When unstrained BiNbO4 (Pnna) is measured, the highest zone-centre phonon is 894 cm⁻¹ (powder, Raman scattering at room temperature).
Task: estimate the SevenNet-0+D3(BJ) (machine-learned potential) result for monoclinic BiNbO$_{4}$ (space group No. 13) (same cell size and shape as InNbO$_{4}$) (remark: without LO-TO splitting).
Answer: highest Γ-point phonon frequency 790 cm⁻¹

When unstrained Cs2NaFeCl6 (Fm-3m) is measured, the highest zone-centre phonon is 299.7 cm⁻¹ (single crystal, 110 K, polarised Raman scattering).
Q: What does r2SCAN meta-GGA give for cubic Cs$_{2}$NaFeCl$_{6}$ ([001]–[110] shear strain: +0.75%) (remark: without LO-TO splitting)?
A: The highest Γ-point phonon frequency is 287 cm⁻¹.

Task: estimate the r2SCAN+D3(BJ) result for AuO2F6 (space group P-1) (at 2 GPa) (remark: without LO-TO splitting).
Answer: highest Γ-point phonon frequency 1823 cm⁻¹

Q: What does r2SCAN meta-GGA give for monoclinic SrInS$_{2}$Cl (space group No. 12) (remark: without LO-TO splitting)?
A: The highest Γ-point phonon frequency is 310 cm⁻¹.

Measurements on unstrained BN (zinc blende, F-43m) find a highest zone-centre phonon of 1055 cm⁻¹ (UV Raman).
Task: estimate the r2SCAN meta-GGA result for BN (space group F-43m) (+1% biaxial strain in the (111) plane) (remark: without LO-TO splitting).
Answer: highest Γ-point phonon frequency 1041 cm⁻¹

Q: What does r2SCAN meta-GGA give for tetragonal VNiPt$_{2}$ (space group No. 123) (remark: without LO-TO splitting)?
A: The highest Γ-point phonon frequency is 226 cm⁻¹.

Task: estimate the DFT (PBEsol) result for rhombohedral PtNi$_{3}$O$_{6}$ (space group No. 146) (+3% biaxial strain parallel to (0001)) (remark: without LO-TO splitting).
Answer: highest Γ-point phonon frequency 580 cm⁻¹

Q: What does DFT (PBEsol) give for rhombohedral Cd$_{2}$Zn$_{3}$SSe$_{4}$ (space group No. 160) (-3% biaxial strain parallel to (11$\bar{2}$0)) (remark: without LO-TO splitting)?
A: The highest Γ-point phonon frequency is 330 cm⁻¹.

In experiments on FeSb2 (orthorhombic Pnnm), the highest zone-centre phonon is 269 cm⁻¹ (single crystal, 295 K, polarized infrared reflectance).
Task: estimate the MACE-MPA-0 (machine-learned potential) result for tetragonal FeSb$_{2}$ (space group No. 140) (remark: without LO-TO splitting).
Answer: highest Γ-point phonon frequency 150 cm⁻¹

Q: What does HSE06 hybrid DFT give for hexagonal Hf$_{2}$InN (space group No. 194) (+2% biaxial strain parallel to (11$\bar{2}$0)) (remark: without LO-TO splitting)?
A: The highest Γ-point phonon frequency is 541 cm⁻¹.

Task: estimate the HSE06 hybrid DFT result for tetragonal CoAlGe (space group No. 129) (+1% biaxial strain parallel to (110)) (remark: without LO-TO splitting).
Answer: highest Γ-point phonon frequency 357 cm⁻¹

Q: What does DFT (PBEsol) give for tetragonal Ta$_{2}$Pd (space group No. 129) (remark: without LO-TO splitting)?
A: The highest Γ-point phonon frequency is 191 cm⁻¹.

Task: estimate the PET-OMat-S (machine-learned potential) result for tetragonal CaNi$_{2}$Zn$_{2}$ (space group No. 139) (remark: without LO-TO splitting).
Answer: highest Γ-point phonon frequency 253 cm⁻¹

Task: estimate the DFT (PBEsol) result for tetragonal VPd$_{7}$ (space group No. 139) (+1% uniaxial deformation along [110]) (remark: without LO-TO splitting).
Answer: highest Γ-point phonon frequency 230 cm⁻¹

In the lab, unstrained HfS3 (P21/m) shows a highest zone-centre phonon of 524 cm⁻¹ (298 K, Ag mode, Raman).
Q: What does rVV10 give for HfS3 (space group P21/m) (+5.4% shear strain between [100] and [010]) (remark: without LO-TO splitting)?
A: The highest Γ-point phonon frequency is 491 cm⁻¹.

Task: estimate the DFT (PBEsol) result for rhombohedral La$_{4}$Cd$_{3}$Ga (space group No. 166) (same cell size and shape as La$_{4}$Zn$_{3}$Ga) (remark: without LO-TO splitting).
Answer: highest Γ-point phonon frequency 144 cm⁻¹

Q: What does DFT (PBEsol) give for TlSbF6 (space group R-3m) (remark: without LO-TO splitting)?
A: The highest Γ-point phonon frequency is 605 cm⁻¹.

Q: What does r2SCAN meta-GGA give for GaAl7N8 (space group Cmmm) (-1% biaxial strain in the (001) plane) (remark: without LO-TO splitting)?
A: The highest Γ-point phonon frequency is 820 cm⁻¹.

Q: What does DFT (PBEsol) give for tetragonal CuPN$_{2}$ (space group No. 122) (remark: without LO-TO splitting)?
A: The highest Γ-point phonon frequency is 981 cm⁻¹.

Q: What does DFT (PBEsol) give for orthorhombic CsCuCdTe$_{2}$ (space group No. 67) (remark: without LO-TO splitting)?
A: The highest Γ-point phonon frequency is 273 cm⁻¹.

Q: What does PET-OMAD-S (machine-learned potential) give for YGe2 (space group I4/mmm) (remark: without LO-TO splitting)?
A: The highest Γ-point phonon frequency is 275 cm⁻¹.

Task: estimate the MACE-MPA-0 (machine-learned potential) result for orthorhombic MgHg$_{3}$O$_{4}$ (space group No. 47) (remark: doubtful: it relaxed to a cell whose proportions differ from the given one's by over 8%; without LO-TO splitting).
Answer: highest Γ-point phonon frequency 530 cm⁻¹

Q: What does HSE06 hybrid DFT give for tetragonal LuScV$_{2}$O$_{8}$ (space group No. 82) (remark: without LO-TO splitting)?
A: The highest Γ-point phonon frequency is 870 cm⁻¹.

Task: estimate the r2SCAN meta-GGA result for monoclinic Ag$_{3}$ZrF$_{7}$ (space group No. 8) (same cell size and shape as Ag$_{3}$TiF$_{7}$) (remark: without LO-TO splitting).
Answer: highest Γ-point phonon frequency 563 cm⁻¹

Q: What does HSE06 hybrid DFT give for trigonal Zn$_{2}$InSb$_{2}$ (space group No. 164) (remark: without LO-TO splitting)?
A: The highest Γ-point phonon frequency is 144 cm⁻¹.

Task: estimate the Stillinger-Weber (force field) result for Zn4SSeTe2 (space group R3m) (remark: without LO-TO splitting).
Answer: highest Γ-point phonon frequency 414 cm⁻¹

Task: estimate the PET-OMat-S (machine-learned potential) result for trigonal Sr$_{3}$YAl$_{8}$ (space group No. 156) (remark: without LO-TO splitting).
Answer: highest Γ-point phonon frequency 299 cm⁻¹

Q: What does PET-OMAD-S (machine-learned potential) give for orthorhombic Ca$_{2}$PtZn (space group No. 38) (remark: without LO-TO splitting)?
A: The highest Γ-point phonon frequency is 212 cm⁻¹.

As measured, unstrained SnO2 (rutile (cassiterite), P42/mnm) has a highest zone-centre phonon of 773 cm⁻¹ (Raman).
Task: estimate the r2SCAN meta-GGA result for cassiterite (SnO$_{2}$) (ε$_{biax}$ = +3% in the (100) plane, all other strains zero) (remark: without LO-TO splitting).
Answer: highest Γ-point phonon frequency 694 cm⁻¹

Q: What does DFT (PBEsol) give for monoclinic PdP$_{2}$ (space group No. 15) (remark: without LO-TO splitting)?
A: The highest Γ-point phonon frequency is 458 cm⁻¹.

Q: What does PET-OMAD-S (machine-learned potential) give for tetragonal WPt$_{3}$ (space group No. 123) (remark: without LO-TO splitting)?
A: The highest Γ-point phonon frequency is 195 cm⁻¹.

Task: estimate the r2SCAN meta-GGA result for rhombohedral Na$_{3}$VH$_{6}$ (space group No. 148) (remark: doubtful: the run may have ended in a false, metastable or unconverged electronic or spin state; without LO-TO splitting).
Answer: highest Γ-point phonon frequency 1671 cm⁻¹